We ran DFT-PBEsol on Al₃Co (#221) and found that its density of states within about 0.4 eV of the Fermi energy is 0.400 states/eV per atom, its Hill shear modulus is 67.79 GPa, its polycrystalline Young's modulus (Hill) is 174.2 GPa, its maximum phonon frequency at Γ (simulation cell) is 408.6 cm-1, its isotropically averaged Drude plasma energy is 5.491 eV and its product of resistivity and electron mean free path, averaged over directions is 11.32 10⁻¹⁶ Ω m².
When a Fe₂SeTe(112̄0) slab (#187) (8.0 Å slab) is calculated with DFT-PBE, the E_vac − EF is 5.0 eV.
When a SnCSi₆(112̄0) slab (#160) (7.5 Å slab) is calculated with DFT-PBE, the density of states within about 0.2 eV of the Fermi energy is 0.202 states/eV per atom.
We ran PBE+D3(BJ) on HfTiBr₈ (#3) and found that its heat of formation is -1.5 eV per atom.
When Ag₂S (#224) is calculated with SevenNet-l3i5 (machine-learned potential), the atomic volume is 27 A^3/atom. In the lab, Ag2S (P21/c) shows a volume of 18.93 Å³/atom (diffraction).
When a bromine atom occupying a sulfur lattice site (site 5 of 6) in W₃MoS₆Se₂ (#6) (1-in-12 replacement) is calculated with PBE+D3(BJ), the lattice parameter along the a axis is 5.530 Å, the unit-cell edge length b is 3.200 Å, the cell parameter along the c axis is 12.48 Å, the average distance from the impurity site to the 3 nearest atoms is 2.657 Å and the volume change per atom is 1.430 %.
We ran DFT-PBE on Ti₂BiAlO₆ (#146) and found that its density of states within about 0.4 eV of the Fermi energy is 0.440 states/eV per atom, its spin polarization around the Fermi energy is 45.62 % and its max. atomic spin moment ms is 0.688 μ_B.
We ran r2SCAN+D4 on Bi₂O₂Se (#139) and found that its atomic volume is 18 A^3/atom. Experiment gives Bi2O2Se (I4/mmm) a volume of 18.49 Å³/atom (diffraction).
We ran DFT-PBEsol on Ca₃Au (#62) and found that its lattice parameter along the a axis is 7.768 Å, its unit-cell edge length b is 9.738 Å, its cell parameter along the c axis is 6.669 Å, its calculated density is 4.177 g/cm3, its average nearest-neighbour interatomic distance is 2.984 Å and its minimum nearest-neighbour distance is 2.941 Å. When it is measured, a = 7.795, b = 10, c = 6.78 Å (diffraction, on the paper's own axes).
When Nb₄S₅Te₃ (#8) is calculated with DFT (LDA) (remark: doubtful: it includes the strain energy of another functional's geometry), the heat of formation is -1.0 eV per atom.
We ran PBE+D3(BJ) on a monoclinic AgO(001) slab (5.4 Å slab) (remark: doubtful: it includes the strain energy of another functional's geometry) and found that its γ_surf is 0.9 J m-2.
We ran LDA (VWN) on the (10-11) surface of LaAu2 (P6/mmm) (13.5 Å film) and found that its density of states within about 0.2 eV of the Fermi energy is 0.827 states/eV per atom.
We ran r2SCAN+rVV10 on Ga substituting for Ge in GeSb2STe3 (R3m) (1 in 4) and found that its substitutional energy is -0.2 eV.
We ran DFT-PBEsol on a 6H-ZnS(101̄0) slab (4.4 Å slab) and found that its electron affinity is 4.2 eV. When ZnS (phase not stated) is measured, the electron affinity is 3.9 eV (300 K).
When a sheet of 1T-HfSe2 (P-3m1) (1 layer) is calculated with MACE-MPA-0+D3(BJ) (machine-learned potential), the cleavage energy Ecl is 0.4 J m-2.
We ran DFT-PBE on a neutral cadmium monovacancy in rock-salt CdO (periodic cell with 32 atoms) and found that its total magnetic moment per cell is 2.074 μ_B and its max. atomic spin moment ms is 0.152 μ_B.
We ran MACE-MPA-0 (machine-learned potential) on a Si₂CGe(010) slab (#8) (6.9 Å slab) and found that its γ_surf is 1.1 J m-2.
When Pb substituting for Bi in a sheet of BiSbS3 (1 in 4) is calculated with DFT-r2SCAN, the E_vac − EF is 6.1 eV.
We ran DFT-PBEsol on a Ta₂VC₃(110) slab (#139) (6.5 Å slab) and found that its average nearest-neighbour interatomic distance is 2.088 Å, its vertical distance between the film's topmost and bottommost nuclei is 4.530 Å and its minimum nearest-neighbour distance is 1.953 Å.
When rock-salt InN (#225) is calculated with DFT (LDA), the density of states within about 0.2 eV of the Fermi energy is 0.039 states/eV per atom.
When Zr₂S₃O (#26) is calculated with DFT-r2SCAN, the mean interatomic distance between sulfur and its 3 nearest neighbouring atoms is 2.703 Å.
We ran PW91 on the (010) surface of chalcostibite CuSbS2 (Pnma) (9.6 Å film) and found that its IP is 5.0 eV. Measurements on CuSbS2 (Pnma) find an ionisation energy of 4.98 eV (XPS).
We ran DFT-HSE06 on a sheet of Hf₃S₃Te₂Se and found that its electron affinity is 4.6 eV.
We ran PET-MAD-S 1.6 (machine-learned potential) on a Nb(111) slab (#229) (4.8 Å slab) and found that its γ_surf is 2.6 J m-2. When Nb (Im-3m) is measured, the mean surface energy is 2.1 J/m² (high temperature, near melting point).
When a Mg₃Zn₂O₅(010) slab (#71) (8.5 Å slab) is calculated with DFT-PBEsol, the average nearest-neighbour interatomic distance is 2.101 Å, the vertical distance between the film's topmost and bottommost nuclei is 6.456 Å and the minimum nearest-neighbour distance is 2.077 Å.
We ran DFT-HSE06 on a zinc-blende ZnSe(110) slab (#216) (4.1 Å slab) and found that its electron affinity is 3.1 eV. When it is measured, the electron affinity is 4.12 eV ((110) face, photoemission ionisation energy minus band gap).
When a neutral selenium antisite on the sulfur site (site 2 of 2) in Mg₂SSe (#160) (periodic cell with 32 atoms) is calculated with DFT-r2SCAN, the average displacement of first-nearest-neighbor atoms away from the defect site is 0.081 Å and the largest displacement of a host atom is 0.107 Å.
When Ge₃Si₅ (#38) is calculated with DFT-PBEsol, the heat of formation is 0.0 eV per atom.
We ran DFT-r2SCAN on a germanium atom occupying a silicon lattice site (next to 1 Co, 6 Ni and 6 Si) in CoNi₃Si₄ (#146) (1-in-16 replacement) and found that its density of states within about 0.4 eV of the Fermi energy is 0.292 states/eV per atom.
When a Fe₂As(001) slab (#129) (5.8 Å slab) is calculated with revPBE, the net magnetic moment μ is 1.3 μB per atom.
When GaS (R-3m) is calculated with PBE+D3(BJ), the lattice parameter along the a axis is 3.598 Å, the cell parameter along the c axis is 22.98 Å, the calculated density is 3.936 g/cm3, the average nearest-neighbour interatomic distance is 2.344 Å and the average interlayer spacing is 7.659 Å. In the lab, it shows a = 3.605, c = 23.45 Å (3-layer polytype, powder X-ray diffraction). In the lab, GaS (P63/mmc) shows a density of 3.86 g/cm³ (298 K).
We ran PBEsol+D3 on a sheet of ZnPS3 (C2/m) (1 layer) and found that its CBM effective mass is 0.26 m₀.